Calculated properties

According to GGA-PBEsol, Hf2CN (R-3m) has a density of states within about 0.2 eV of the Fermi level of 0.228 states/eV per atom.
At the GGA-PBEsol level, ZrTiN2 (Cmmm) (-0.5% biaxial strain in the (010) plane) shows a density of states within about 0.4 eV of the Fermi level of 0.375 states/eV per atom, an energy relative to the unstrained cell of 0.953 meV/atom and a mean in-plane stress, positive in tension of -2.765 GPa.
According to PET-OMAD-S (machine-learned potential), orthorhombic O2Zr (Pca21, #29) (biaxial ε_∥ = +1%, (001) plane) (remark: without LO-TO splitting) has a top optical phonon of 685 cm-1. When unstrained O2Zr (monoclinic, P21/c) is measured, the highest zone-centre phonon is 757 cm⁻¹ (highest Raman-active mode, Raman spectroscopy).
According to rev-vdW-DF2, trigonal C5GeSi4Sn2 (P3m1, #156) (biaxial ε_∥ = -1%, (0001) plane) has a volume of 13.7 Å³/atom.
At the GGA-PBE level, Ge (Ia-3) shows a density of states within about 0.2 eV of the Fermi level of 0.177 states/eV per atom.
According to LDA, monoclinic CrOPdSe (Cm, #8) has a net moment of 0.00 μB/atom.
According to r²SCAN, orthorhombic ordered Hf0.5Ti0.5Si2 (Amm2, #38) (remark: doubtful: it includes the strain energy of another functional's geometry) has an energy of formation of -0.54 eV/atom.
At the PET-OMat-S (machine-learned potential) level, rhombohedral C7Nb3Ta4 (R-3m, #166) (biaxial ε_∥ = +1%, (0001) plane) shows an energy relative to the unstrained cell of 3.443 meV/atom and a mean in-plane stress, positive in tension of 4.843 GPa.
At the GGA-PBE level, rhombohedral ordered Mg0.5Zn0.5O (R-3m, #166) (remark: doubtful: it includes the strain energy of another functional's geometry) shows an energy relative to the Cmmm (form 1) structure of 24.24 meV/atom.
According to SevenNet-l3i5 (machine-learned potential), Ni4Cd3Si3 (Pm) (+2.4% biaxial strain in the (100) plane, other dimensions held) has an energy relative to the unstrained cell of 13.72 meV/atom and a mean in-plane stress, positive in tension of 5.725 GPa.
According to r²SCAN+D3(BJ)-ATM, La2TiGaO6 (P4/mmm) has a net moment of 0.08 μB/atom.
At the PET-OMat-S (machine-learned potential) level, γ-TiAl (P4/mmm) shows a bulk modulus of 110 GPa. In the lab, TiAl (γ, P4/mmm) shows a bulk modulus of 110 GPa (298 K).
At the MACE-MPA-0 (machine-learned potential) level, L12 Pd3V shows a shear modulus (Hill average) of 93.01 GPa, a Young's modulus (Hill average) of 237.5 GPa, an elastic constant C11 of 261.8 GPa, an elastic constant C12 of 135.0 GPa, an elastic constant C44 of 120.3 GPa and a Poisson's ratio (Hill average) of 0.277. Experiment gives Pd3V (I4/mmm) a shear modulus of 75.5 GPa (ultrasonic sound velocities at 10 MHz).
According to r²SCAN, AgCuAl2 (P2/m) (+2.4% biaxial strain in the (001) plane) has a computed band gap of 0.00 eV.
At the vdW-DF-cx level, orthorhombic Br2MnO2Ti (Pmm2, #25) shows a largest spin moment on one atom of 4.255 μB.
At the GGA-PBEsol level, wurtzite GaN (P63mc) (+1% biaxial strain in the (0001) plane) shows a lowest optical phonon at the zone centre (negative if imaginary) of 139.5 cm⁻¹, a mean electronic relative permittivity of 5.930 and a long-wavelength refractive index (mean over directions) of 2.435. As measured, unstrained GaN (P63mc) has a refractive index of 2.33. As measured, unstrained GaN (hexagonal, P63mc) has an electronic permittivity of 5.35 (298 K).